Computed values

rVV10 run on Mg2Pb3 (R-3m), +1.2% [0001]/[11-20] shear strain finished: calculated bandgap energy = 0.00 eV
PBE0 run on Cd4ZnS2Se3 (Imm2) finished: calculated bandgap energy = 2.39 eV
r2SCAN meta-GGA run on PbSi5Sn2 (P-42m), [001] axis strained uniaxially by -1.5% (remark: doubtful: the gap is so narrow that the bands may be crossed or inverted) finished: calculated bandgap energy = 0.09 eV
r2SCAN meta-GGA run on GePt (Imm2), same cell size and shape as SnGe finished: calculated bandgap energy = 0.00 eV; vs measured: unstrained GePt (Pnma): band gap 0 eV (a metal, no gap)
OFR2 run on Al2AsGa3N4 (R3m) finished: calculated bandgap energy = 0.00 eV
HISS run on WV3C4 (Pmm2) finished: calculated bandgap energy = 0.00 eV
optB88-vdW run on AsAuSi (R3m) finished: calculated bandgap energy = 0.89 eV
HSEsol run on AlCo2Cu (Fm-3m) finished: calculated bandgap energy = 0.00 eV
GW (G0W0 from r2SCAN) run on AlIn2N3 (I-4m2), +1.5% biaxial strain parallel to (001) finished: calculated bandgap energy = 1.40 eV
evGW0@r2SCAN run on Br6Cs2HgSn (R-3), +2.4% biaxial strain parallel to (0001) finished: calculated bandgap energy = 1.31 eV
evGW@r2SCAN run on orthorhombic BaSi2 (Pnma), +1.6% biaxial strain parallel to (010) finished: calculated bandgap energy = 1.62 eV; vs measured: unstrained BaSi2 (orthorhombic, BaSi2 type, Pnma): band gap 1.3 eV (300 K, indirect; one of two listed values)
HSE06 hybrid DFT run on Fe2RuZn3 (P4/mmm), same cell size and shape as Fe2RuAl3 (remark: doubtful: it relaxed to a cell whose proportions differ from the given one's by over 8%) finished: calculated bandgap energy = 0.00 eV
HSE06 hybrid DFT run on Cu3Sn (P63/mmc), +3% biaxial strain parallel to (11-20) finished: calculated bandgap energy = 0.00 eV; vs measured: unstrained Cu3Sn (Cmcm): band gap 0 eV (metallic, no gap)
DSH run on B3N2P (I-4m2), P = 12 GPa finished: calculated bandgap energy = 2.20 eV
r2SCAN+rVV10 run on CuGaLaPd (R3m) finished: calculated bandgap energy = 0.00 eV
r2SCAN meta-GGA run on Ba2O9V3 (P21), [001] axis strained uniaxially by +2.25% finished: calculated bandgap energy = 0.73 eV
HSE06 hybrid DFT run on PdPt2Cu (P4/mmm) finished: calculated bandgap energy = 0.00 eV
HSE06 hybrid DFT run on HfMg3N6Ti2 (C2/m) finished: calculated bandgap energy = 1.54 eV
DFT-LDA run on HfRu2Sb2 (I4/mmm) finished: calculated bandgap energy = 0.00 eV
HSE06 hybrid DFT run on Bi2CaCdK2 (P-4m2) finished: calculated bandgap energy = 0.60 eV
HSE06 hybrid DFT run on BiBr5INa2Tl (P1) finished: calculated bandgap energy = 3.43 eV
DFT (PBEsol) run on Si4Ti3W3 (Amm2) finished: calculated bandgap energy = 0.00 eV
HSE06 hybrid DFT run on CdS4Zn3 (Amm2), -1.6% biaxial strain parallel to (001) finished: calculated bandgap energy = 2.83 eV; vs measured: Cd0.25Zn0.75S (alloy, P63mc): band gap 3.2 eV (film, optical absorption)
DFT (PBEsol) run on ZnMg3SeS3 (Pmm2) finished: calculated bandgap energy = 2.44 eV
HSE06 hybrid DFT run on AuBa2Cu (Fm-3m) finished: calculated bandgap energy = 0.00 eV
HSE06 hybrid DFT run on In5Mg2O2Y (I4/mmm) finished: calculated bandgap energy = 0.00 eV
vdW-DF-C09 run on AlInMgO4 (R3m) finished: calculated bandgap energy = 2.59 eV
HSE12s+SOC run on Ge3La2Ru4Zn (P-4m2) finished: calculated bandgap energy = 0.00 eV
DFT-LDA run on Au3AsTe4 (I-42m), +0.75% biaxial strain in the (001) plane finished: calculated bandgap energy = 0.00 eV
HSE06 hybrid DFT run on Ag4Cl5Na (I4/mmm), +1.5% strain along the [001] axis, no transverse cell relaxation finished: calculated bandgap energy = 2.61 eV
HISS run on Al2CuMo (Pmmm), same cell size and shape as MoPt2Cu finished: calculated bandgap energy = 0.00 eV
HSE06 hybrid DFT run on B2CdGeO6 (R-3) finished: calculated bandgap energy = 5.43 eV